Simulation summary

compound	symmetry	experiment	theory	bulk modulus [GPa]
ordered ZrVGe₀.₇₅Si₀.₂₅	Cmcm, #63	-	DFT (r2SCAN)	135
KNaZnSiSe₄	P4/nbm, #125	-	r²SCAN+rVV10	32
Yb2Pd6Si	R-3m	-	DFT (LDA)	152
ordered Ge₀.₅Si₀.₅Se₂	I-4, #82	-	r²SCAN+rVV10	25
PbHfO₃ (lead hafnate)	R3c, #161	PbHfO3 (orthorhombic perovskite, Pbam): bulk modulus = 142 GPa	DFT (r2SCAN)	96
Mo₃Au₂N₂	P6₃/mmc, #194	-	DFT (r2SCAN)	248
LiSr₂Mg₂AlN₄	P1, #1	-	DFT (r2SCAN)	101
BaGe₂ (barium digermanide)	P4₃32, #212	-	DFT (r2SCAN)	47
perovskite potassium zinc fluoride	-	bulk modulus = 77.6 GPa (from measured elastic constants)	DFT (PBEsol)	80
Zr₃O	R-3c, #167	-	DFT (r2SCAN)	139
Ba₂OsO₆	P-3m1, #164	-	DFT (r2SCAN)	88
TaReBe	Cmcm, #63	-	DFT (r2SCAN)	248
GdIn₂₃As₈Se₂₄	Cm, #8	-	r²SCAN+rVV10	32
Co₂Ni₃Be₄Si₂	Immm, #71	-	DFT (r2SCAN)	176
scheelite-type thallium pertechnetate	-	-	r²SCAN+rVV10	30
La4AlN3	P4/nmm	-	DFT (r2SCAN)	78
MgAgIn	F-43m, #216	-	DFT (r2SCAN)	59
Hf₂Zr₂NbC₄N	R-3m, #166	-	DFT (r2SCAN)	259
GaZrSe	P4/nmm	-	DFT (r2SCAN)	107
Mg7HfSn7GeF48	P1	-	DFT (r2SCAN)	19
HgInAsSe	R3m	-	r²SCAN+rVV10	56
WNiP₂	P6₃/mmc, #194	-	DFT (r2SCAN)	205
Ba₂CuIrO₆	I4/m, #87	-	r²SCAN+U	126
Ra₄Nb₆O₁₃	I4/mmm, #139	-	DFT (r2SCAN)	146